First-principles data

r2SCAN+D4 predicts that an antimony dopant on a tellurium site (Sb_Te) in a sheet of CuTe (1 in 16) has a N(E) within ~0.4 eV of EF of 0.338 states/eV per atom.

As measured, MoO2 (P21/c) has a work function of 5.9 eV (photoemission spectroscopy). GGA-PBE gives the (100) rutile MoO2 surface (P42/mnm) (11.7 Å film) an electron work function of 4.7 eV.

r²SCAN gives a slab cut parallel to the (11-20) plane of Y2ScAlO6 (about 8 Å thick, with Se for the outermost O) a VBM depth below vacuum of 7.1 eV.

GGA-PBE predicts that TiSiO4 (Cmmm) has an electron effective mass m* of 0.83 m_0.

GGA-PBE predicts that Mo2CoAl (F-43m) has a N(E) within ~0.4 eV of EF of 0.905 states/eV per atom.

HSE06@PBE gives the (010) surface of SnGeN2 (Ima2) (3.9 Å film) an electron affinity (EA) of 3.6 eV.

RPBE gives the (110) surface of Heusler Ni2MnSn (Fm-3m) (8.4 Å film) an electron work function of 4.0 eV.

In the lab, Ga (Cmce) shows a mean surface energy of 0.77 J/m² (293 K). CHGNet 0.3.0 (machine-learned potential) gives the (001) Ga surface (Cmce) (9.3 Å film) a surface energy γ of 0.3 J/m^2.

GGA-PBE predicts that Co2ZrSi2 (I4/mmm) has an average volume per atom of 14 Å3/atom.

In the lab, SnF2 (P212121) shows a volume of 18.11 Å³/atom (diffraction). GGA-PBEsol gives β-SnF2 an average volume per atom of 18 Å3/atom.

HSE06+D3(BJ)-ATM predicts that a niobium dopant on a titanium site (Nb_Ti) in HfTiCl8 (P2) (1 in 4) has a calculated widest band gap in the vicinity of the Fermi level of 2.211 eV, a calculated energy gap between occupied and unoccupied states of 1.406 eV, a net spin magnetization integrated over the cell of 1 μ_B and a max. atomic spin moment ms of 0.577 μ_B.

GGA-PBEsol gives the (111) surface of L12 Pt3Zn (Pm-3m) (8.9 Å film) a surface energy γ of 1.7 J/m^2.

GGA-PBEsol gives a magnesium dopant on a nickel site (Mg_Ni) (next to 3 As and 3 Se) in Ni4As3Se5 (R3) (1 in 8) a ΔE_sub of 0.2 eV.

r²SCAN gives a neutral Si-on-Ge antisite in GeSiO4 (C2221) (24-atom cell, from the pure elements) (remark: doubtful) a formation enthalpy of -3.9 eV.

PBE+D3(BJ) gives the (001) CaBi2 surface (Cmcm) (11.3 Å film) a N(E) within ~0.2 eV of EF of 0.609 states/eV per atom.

GGA-PBE predicts that a neutral interstitial lithium atom (Li_i) in K4NaCl5 (C2/m) (30-atom cell, from the pure elements) (remark: doubtful: it includes the strain energy of another functional's geometry) has a formation enthalpy of 1.9 eV.

vdW-DF-cx predicts that a freestanding sheet of GeSb2Se2Te2 (R3m) (1 layer) (remark: doubtful) has a VBM depth below vacuum of 5.1 eV.

DFT-LDA gives a neutral Se vacancy (site 1 of 4) in Bi3Sb3Se4S2 (P3m1) (36-atom cell, from the pure elements) (remark: doubtful: it includes the strain energy of another functional's geometry) a formation enthalpy of 2.2 eV.

HSE06@PBE predicts that the (100) surface of SnSiO4 (P-421m) (9.1 Å film) has a calculated Eg (direct) of 3.586 eV.

Experiment gives Na2Se (Fm-3m) a volume of 26.31 Å³/atom (diffraction). PET-OMAD-S (machine-learned potential) predicts that antifluorite Na2Se has an average volume per atom of 26 Å3/atom.

revTPSS predicts that Cu has a N(E) within ~0.4 eV of EF of 0.326 states/eV per atom.

PBE+D3(BJ) predicts that a freestanding sheet of CdSn3O4 (Amm2) (2 layers) has an energy of cleavage of 0.7 J/m^2.

PET-OMat-S (machine-learned potential) gives TiMoC (P3m1) an elastic constant C44 of 65.48 GPa.

GGA-PBE gives a (10-10) film of ZrN (about 8 Å thick) an a-axis lattice constant of 3.193 Å, a unit-cell parameter b of 5.493 Å, a nearest-neighbor distance averaged over all atoms of 2.243 Å and a z_max − z_min of the atomic positions of 6.915 Å.